How well do first-principles methods describe C10H6Cd2O10 (C2/c)?

Volume: calculated: r2SCAN+rVV10 9.94 Å³/atom | experiment: 10.29 Å³/atom (293 K, diffraction)